Calculated properties

HfZr₂Nb₂N₅ (R3m, no. 160), +1.6% biaxial strain in the (0001) plane, other dimensions held by PBE → density of states within about 0.2 eV of the Fermi energy 0.377 states/eV per atom, E_strained − E_unstrained 10.85 meV atom⁻¹, average in-plane stress (tensile positive) 8.962 GPa
Y2ScInN4 (P2/m), -1.5% biaxial strain in the (010) plane, other dimensions held by PBEsol → lowest Γ-point phonon frequency excluding acoustic modes (imaginary reported as negative) 116.4 cm^-1
rutile VO₂, +1.2% biaxial strain in the (110) plane by PBEsol → strain perpendicular to the (110) plane -0.446 %
GaAlNAs (Pmm2), +0.75% biaxial strain in the (001) plane by r2SCAN+rVV10 → density of states within about 0.2 eV of the Fermi energy 0.119 states/eV per atom
Ag₂BiPS₄ (C2/m, no. 12) by PBEsol → calculated band gap 0.00 eV
Mg₂Cd₂ZnHgTe₆ (C2, no. 5), +0.5% biaxial strain in the (100) plane by CHGNet 0.3.0 (machine-learned potential) → E_strained − E_unstrained 0.061 meV atom⁻¹, average in-plane stress (tensile positive) 0.047 GPa
A15 V₃Sb by r²SCAN → volume 14.8 Å³ per atom; vs measured: volume 15.07 Å³/atom (diffraction)
ordered SnGe₀.₅Si₁.₅N₄ (C2, no. 5), +1.6% biaxial strain in the (001) plane, other dimensions held by PBE (remark: doubtful) → harmonic mean of the directional hole effective masses 1.685 m_e
ordered CsZnSbSe₀.₅S₂.₅ (Cm, no. 8) by LDA → calculated smallest valence-to-conduction band gap at the same k-point 0.954 eV
SrHfS3 (P4mm) by RPBE (remark: doubtful: it includes the strain energy of another functional's geometry) → ΔH_f -1.74 eV per atom
LaZn₂ (Imma, no. 74) by PBEsol → volume 21.1 Å³ per atom; vs measured: volume 23.00 Å³/atom (diffraction)
Zn₂HfSiO₆ (R3, no. 146) by revPBE → harmonic mean of the directional hole effective masses 3.008 m_e
VSnS₃Se (P3m1, no. 156), -3.6% uniaxial strain along [1-100], other dimensions held by PBE+D3(BJ) → magnetic moment 0.18 Bohr magnetons per atom
Cd4S2TeSe (P4mm) by rVV10 → volume 25.4 Å³ per atom
In3Ga5P8 (P3m1) by HSE06@PBE → calculated smallest valence-to-conduction band gap at the same k-point 1.339 eV
CaGa₂S₄ (Cccm, no. 66) by PET-OMat-S (machine-learned potential) → ΔH_f -1.11 eV per atom
Ge-I by LDA → volume 22.9 Å³ per atom; vs measured: volume 22.63 Å³/atom (298 K, diffraction)
Ni2In (P63/mmc), on the lattice of Cu2In by PBE → average nearest-neighbour interatomic distance 2.619 Å, average Ni-site bond length (first coordination sphere) 2.838 Å
Ga3AlP2As2 (Pm), -1.6% biaxial strain in the (001) plane by PBE → volume 21.7 Å³ per atom
AlB2-type HfB₂ by PW91 → lowest Γ-point phonon frequency excluding acoustic modes (imaginary reported as negative) 434.2 cm^-1
tetragonal MoGe₂, +3.6% shear strain between [100] and [001] by PBE → density of states within about 0.2 eV of the Fermi energy 0.255 states/eV per atom, average Fermi velocity 3.981 10⁵ m/s, E_strained − E_unstrained 8.693 meV atom⁻¹, shear stress σ_s 5.042 GPa
Li3PS4 (I-42m) by PET-MAD-S 1.6+D3(BJ) (machine-learned potential) → volume 18.9 Å³ per atom
Bi₅SbSe₄Te₅ (Cm, no. 8), -2.4% biaxial strain in the (001) plane by PBE+D3(BJ) → electron effective mass m* 0.25 m_e
ZrCoP (F4̄3m, no. 216) by SevenNet-0 (machine-learned potential) → longitudinal sound velocity v_l (polycrystalline) 5.907 km s⁻¹, transverse sound velocity v_t of the polycrystalline aggregate 2.595 km s⁻¹, elastic-constant Debye temperature T_D 348.6 K